AuAg2In (P3m1) | GGA-PBE (remark: without LO-TO splitting) | highest-frequency Γ mode without LO–TO splitting: 151 cm^-1
ordered Ga0.75Al0.25N (P3m1) | GFN1-xTB (tight binding) | mean atomic volume: 12.8 A^3/atom
BaVSe3 (P63/mmc), no spin | GGA-PBEsol | mean atomic volume: 23.5 A^3/atom; vs experiment: BaVSe3 (P63/mmc): volume = 24.87 Å³/atom (diffraction)
Ba2HfO4 (I4/mmm), [001] axis strained uniaxially by -1% | GGA-PBEsol | energy difference ΔE with respect to the unstrained lattice: 1.010 meV/atom | uniaxial normal stress (compression negative): -1.828 GPa
monoclinic NaOH (P21/m), -1.5% uniaxial strain along [010] | GGA-PBEsol | mean atomic volume: 10.4 A^3/atom; vs experiment: unstrained NaOH (P21/m): volume = 10.98 Å³/atom (diffraction)
stannic oxide (P6222) | HSE | calculated minimum direct energy gap: 3.743 eV; vs experiment: SnO2 (tetragonal, P42/mnm): band gap = 3.6 eV
Tl2BiSbSe4 (C2/m), ε_biax = -1% in the (010) plane | GGA-PBEsol | longest Se bond length in the first coordination shell: 3.177 Å | out-of-plane strain ε_⊥ for the (010) orientation: 0.705 %
C36 NbCo2 (P63/mmc), at 20 GPa | r²SCAN | mean density of states in a window of roughly ±0.4 eV centred on E_F: 1.299 states/eV per atom